formula, symmetry, case, method, remark, result, experimental value
Cu₂PSe₄, No. 121, -, DFT-LDA, doubtful: it includes the strain energy of another functional's geometry, heat of formation 0.03 eV/atom, -
InGa2AlP4, P3m1, -, GFN1-xTB (tight binding), -, lowest ω_opt(Γ) (< 0 if imaginary) 46.04 cm⁻¹, -
In₄NP₂As, No. 25, -, DFT-LDA, -, cell volume per atom 22.7 A^3/atom, -
MgRb₂CsCl₅, No. 71, -, r2SCAN meta-GGA, -, "lowest ω_opt(Γ) (< 0 if imaginary) 46.80 cm⁻¹; orientationally averaged electronic relative permittivity ε_r,∞ 2.439; directionally averaged long-wavelength refractive index 1.562", -
LaAs2O4I, P4/mmm, -, DFT (PBEsol), -, cell volume per atom 16.1 A^3/atom, -
ZnAl2O4 spinel, Fd-3m, -0.75% uniaxial strain along [111], optB86b-vdW, -, E_strain 0.640 meV per atom; uniaxial stress σ (positive in tension) -2.543 GPa, -
LaLuP2, P4/mmm, -, HSE12s, -, density of states within about 0.2 eV of the Fermi energy 0.039 states/eV per atom; modulus of rigidity (Hill average) 58.50 GPa; modulus of elasticity (Hill average) 142.2 GPa; single-crystal elastic constant C11 156.9 GPa; single-crystal elastic constant C12 65.16 GPa; single-crystal elastic constant C13 28.32 GPa, -
Al₂RhRu₂Ti, No. 65, -, optB86b-vdW, -, cell volume per atom 13.7 A^3/atom, -
ZnPtCaSr, No. 216, -, BLYP, -, density of states within about 0.2 eV of the Fermi energy 0.717 states/eV per atom; average electron speed at the Fermi level 6.130 10⁵ m/s, -
HfVI6, C2/m, +1.5% biaxial strain in the (0001) plane, rVV10, -, cell volume per atom 37.9 A^3/atom, -
TiPtGeSi, No. 31, -, optB86b-vdW, -, cell volume per atom 16.1 A^3/atom, -
Ta₃TiSi₂, No. 42, -, DFT (PBEsol), -, K_0 209 GPa, -
Y₂CaSbN, No. 123, -, r²SCAN+SOC, -, density of states within about 0.2 eV of the Fermi energy 0.587 states/eV per atom, -
RbScS2, R-3m, -, DFT-LDA, without LO-TO splitting, maximum zone-center phonon frequency (no LO-TO splitting) 339 cm⁻¹, -
Rb3P, P63/mmc, -, HSE06 hybrid DFT, -, heat of formation -0.15 eV/atom, -
CsBiSTe, R3m, -, GAM, without LO-TO splitting, maximum zone-center phonon frequency (no LO-TO splitting) 184 cm⁻¹, -
MgS, No. 136, +1% biaxial strain parallel to (110), r2SCAN meta-GGA, -, cell volume per atom 23.8 A^3/atom, unstrained MgS (Fm-3m): volume 17.61 Å³/atom (diffraction)
TaPTe, No. 12, -, r2SCAN meta-GGA, -, cell volume per atom 19.9 A^3/atom, -
InAuCu, No. 74, -, PET-OMat-S (machine-learned potential), -, cell volume per atom 19.7 A^3/atom, -
AgLi₃Y₂Ba₂, No. 107, -, SevenNet-l3i5 (machine-learned potential), doubtful: it relaxed to a cell whose proportions differ from the given one's by over 8%, heat of formation 0.07 eV/atom, -
GaAl₄InN₆, No. 8, -, HSE12s, doubtful: it includes the strain energy of another functional's geometry, InGa₅N₆–InAl₅N₆ mixing energy (P31m endmembers as reference) -5.569 meV per atom, -
MgO, P3m1, +3.6% shear strain between [1-100] and [11-20], AM05, -, E_strain 2.021 meV per atom; shear stress component 1.430 GPa, -
B2 CoTi, -, "(110) biaxial strain, ε_∥ = +3%, ε_⊥ = 0", r2SCAN meta-GGA, -, lowest ω_opt(Γ) (< 0 if imaginary) 211.3 cm⁻¹, -
Nb, Im-3m, +0.75% uniaxial strain along [001], BLYP, -, density of states within about 0.2 eV of the Fermi energy 1.695 states/eV per atom; average electron speed at the Fermi level 5.119 10⁵ m/s; directionally averaged bare plasma frequency 8.852 eV; basal-plane Drude plasma energy ħω_p 8.880 eV; c-axis Drude plasma frequency 8.798 eV; direction-averaged ρλ 4.002 10⁻¹⁶ Ω m², "unstrained Nb (Im-3m): plasma energy 7.91 eV (from infrared Drude fit, optical), plasma energy 7.21 eV (from infrared Drude fit, optical), product of resistivity and mean free path 3.7 10⁻¹⁶ Ω m² (the empirical constant of Goodman and Kuhn)"
In₂BP₃, No. 119, -1% biaxial strain parallel to (001), M11, -, calculated electronic band gap 5.40 eV, -
PbTl₂HgCl₄, No. 12, -, r2SCAN meta-GGA, -, density 6.394 g/cc; average nearest-neighbor distance 3.008 Å; cell length a 13.54 Å; cell length b 4.372 Å; c lattice constant 9.006 Å; β (conventional cell) 111.0 deg, -
ordered Ba₀.₅Sr₀.₅Au₂, No. 71, -, r2SCAN meta-GGA, -, lowest ω_opt(Γ) (< 0 if imaginary) 17.23 cm⁻¹, -
V₃TiO₆, No. 146, -, DFT (PBEsol), -, total magnetic moment per atom 0.34 μ_B/atom, -
ordered Mg₀.₇₅Zn₀.₂₅O, No. 47, +2.4% biaxial strain parallel to (001), r²SCANh, -, calculated smallest direct gap 4.988 eV, -
ThO₂, No. 225, pressurized to 3 GPa, PET-MAD-S 1.6 (machine-learned potential), -, average lattice thermal conductivity at 300 K 14.80 W/m·K; directionally averaged lattice thermal conductivity at 300 K without isotope scattering 14.81 W/m·K, "ThO2 (Fm-3m) at ambient pressure: thermal conductivity 13 W/(m K) (300 K, sample density 9.1 g/cm3)"
Ca2AuAl7, P-4m2, -, DFT (PBEsol), -, modulus of rigidity (Hill average) 36.37 GPa; modulus of elasticity (Hill average) 92.30 GPa; single-crystal elastic constant C11 103.7 GPa; single-crystal elastic constant C12 38.68 GPa; single-crystal elastic constant C13 43.31 GPa; single-crystal elastic constant C33 150.5 GPa, -
IrCuGaAl, Cmme, -, r2SCAN meta-GGA, -, density of states within about 0.2 eV of the Fermi energy 0.082 states/eV per atom, -